{"compound": "Cd6InSb4I3", "space_group": "Fm-3m", "method": "r2SCAN+rVV10", "enthalpy of formation [eV/atom]": -0.08}
{"compound": "bismuth cobalt rhodium telluride (Bi4CoRh3Te4)", "space_group": "R3", "system": "(3-2-12) slab, no spin", "method": "r2SCAN+rVV10", "remark": "may be polar", "surface energy [J m⁻²]": 1.14}
{"compound": "ordered BaHf0.375Zr0.625O3", "space_group": "Pm-3m", "method": "r2SCAN", "ion-clamped dielectric constant": 4.43, "frequency of the lowest Γ-point optical mode [cm⁻¹]": 35, "highest Γ-point phonon frequency including LO–TO splitting [cm⁻¹]": 806, "average frequency ω_avg of the polar lattice vibrations [cm⁻¹]": 136, "minimum eigenvalue of the static dielectric tensor": 46.8}
{"compound": "Sr3Ta6Si4O26", "space_group": "P-62m", "method": "r2SCANh", "volume [A^3/atom]": 13.4, "observed": "volume 13.47 Å³/atom (diffraction)"}
{"compound": "NF3", "space_group": "P-1", "method": "r2SCAN+rVV10", "enthalpy of formation [eV/atom]": -0.57}
{"compound": "tantalum tungsten silicide (Ta2W3Si10)", "space_group": "C2/m", "method": "r2SCAN", "enthalpy of formation [eV/atom]": -0.34}
{"compound": "ordered Mg0.25Hg0.5Zn0.25Te", "space_group": "I-42m", "method": "r2SCAN+rVV10", "D_calc [g cm⁻³]": 6.37, "decomposition energy (negative if stable) [meV/atom]": 14, "cohesive energy (E_coh) [eV/atom]": 2.33}
{"compound": "Li2Si3O7", "space_group": "Cmc21", "system": "(100) surface", "method": "r2SCAN", "ionization potential (IP) [eV]": 6.59}